Calculated properties

evGW0@r2SCAN predicts that KScSe2 (potassium scandium selenide) [P4/mbm, No. 127] has a theoretical Eg (direct) of 2.591 eV.

HSE06+D3(BJ) gives TlGaSeTe [R3m, No. 160] a theoretical Eg (direct) of 0.160 eV.

CAM-B3LYP gives hexagonal Al4SiC4 ((0001) biaxial strain, ε = -2%) a theoretical Eg (direct) of 5.933 eV. As measured, unstrained Al4SiC4 (hexagonal wurtzite-type Al4SiC4, P63mc) has a smallest direct gap of 3.2 eV (phase modulated spectroscopic ellipsometry).

DD-r2SCANH predicts that C6H8Tl2O4 [P-1, No. 2] has a theoretical Eg (direct) of 5.655 eV.

rSCAN gives PbCdF4 (lead cadmium fluoride) [P4/mmm, No. 123] (P = 15 GPa) a theoretical Eg (direct) of 4.315 eV.

PBEsol predicts that BiCsSe2 (bismuth cesium selenide) [R-3m, No. 166] has a theoretical Eg (direct) of 1.355 eV.

PBE0 predicts that LiAlSiGeO6 [P2, No. 3] ((010) biaxial strain, ε = -0.5%) has a theoretical Eg (direct) of 7.205 eV.

revTPSS predicts that Y2Bi4O9 (yttrium bismuth oxide) [C2/m, No. 12] has a theoretical Eg (direct) of 1.219 eV.

PBEsol gives Ba2Hf2ZrO8 (barium hafnium zirconium oxide) [C2/m, No. 12] a theoretical Eg (direct) of 4.171 eV.

M05 predicts that Zn2Si2P3Bi [C2] has a theoretical Eg (direct) of 2.099 eV.

GW (G₀W₀@r2SCAN) predicts that silica [C2/m, No. 12] has a theoretical Eg (direct) of 9.107 eV. When SiO2 (P42/mnm) is measured, the optical gap is 8.75 eV (single crystal, 290 K, optical absorption threshold).

HSE06 predicts that the Cs-Pt-Bi compound Cs2PtBi2 [Cmcm, No. 63] has a theoretical Eg (direct) of 1.037 eV and a directional harmonic mean hole mass ⟨1/mh*⟩⁻¹ of 1.489 m_e.